| Formula | Space group | System | Functional | Remark | Formation energy [eV/atom] | experiment |
|---|---|---|---|---|---|---|
| CoFe5Ni4 | P2/m | - | DFT (PBEsol) | - | -0.03 | - |
| InScSe3 | P3m1 | - | PET-OMat-S+D3(BJ) (machine-learned potential) | - | -1.08 | - |
| Ge2COS | Cc | - | DFT (PBE) | - | -0.15 | - |
| CaNSr | P2/m | - | DFT (r2SCAN) | - | -0.80 | - |
| In2S3 | R-3c | - | DFT (PBEsol) | doubtful: it includes the strain energy of another functional's geometry | -0.64 | In2S3 (I41/amd): formation enthalpy -356 kJ/mol |
| CdMgO6Zn4 | Cm | - | DFT (PBE) | - | -1.54 | - |
| BiSbSnTe4 | R3m | - | DFT (LDA) | - | -0.21 | - |
| AgInTe2 (silver indium telluride) | R-3m | - | MACE-MPA-0 (machine-learned potential) | - | -0.22 | AgInTe2 (I-42d): formation enthalpy -115.1 kJ/mol (powder, 298 K, solid-state EMF at 420-489 K) |
| HfSSe | P3m1 | 2D sheet, 1L nanosheet | DFT (r2SCAN) | doubtful: it includes the strain energy of another functional's geometry | -1.68 | - |
| Cd3HgSe4 | Pc | - | revTPSS | doubtful: it includes the strain energy of another functional's geometry | -0.45 | - |
| CGeSiSn | Cm | - | MS2 | doubtful: it includes the strain energy of another functional's geometry | 0.44 | - |
| HgZnSnS4 | I-4 | - | PET-OMAD-S (machine-learned potential) | - | -0.43 | - |
| Pt2SSe3 | P2/m | sheet, 1 layer | DFT (LDA) | doubtful: it includes the strain energy of another functional's geometry | -0.27 | - |
| SrPbTi2O6 | Fm-3m | - | DFT (r2SCAN) | - | -3.03 | - |
| Al3Ga2InN6 | P1 | - | PW91 | doubtful: it includes the strain energy of another functional's geometry | -0.82 | - |
| CoNi2Si6 | P-3m1 | - | SevenNet-l3i5 (machine-learned potential) | - | -0.42 | - |
| Bi2Te3-type In2Te3 | R-3m | - | SevenNet-l3i5 (machine-learned potential) | doubtful: it includes the strain energy of another functional's geometry | -0.24 | In2Te3 (ZnS type, F-43m): formation enthalpy -199 kJ/mol (298 K) |
| LiTaO3 (lithium tantalate) | C2/m | - | DFT (PBEsol) | - | -2.72 | LiTaO3 (hexagonal, R3c): formation enthalpy -1419.2 kJ/mol, or -2.9418 eV/atom (298 K) |
| tetragonal spinel Cu2GeO4 | - | - | SevenNet-0 (machine-learned potential) | - | -0.99 | - |
| HfO8Ta3 | I4/mmm | - | DFT (PBEsol) | - | -2.72 | - |
| Bi2SSb2Se3Te2 | Cm | - | PBEsol+D3(BJ) | doubtful: it includes the strain energy of another functional's geometry | -0.24 | - |
| AlCoRhTi | P4mm | - | PET-OMat-S (machine-learned potential) | - | -0.74 | - |
| Na6Se4Zn | P63mc | - | r²SCAN+D3(BJ) | doubtful: it includes the strain energy of another functional's geometry | -1.22 | - |
| C3Ta2V | Immm | - | DFT (LDA) | - | -0.59 | - |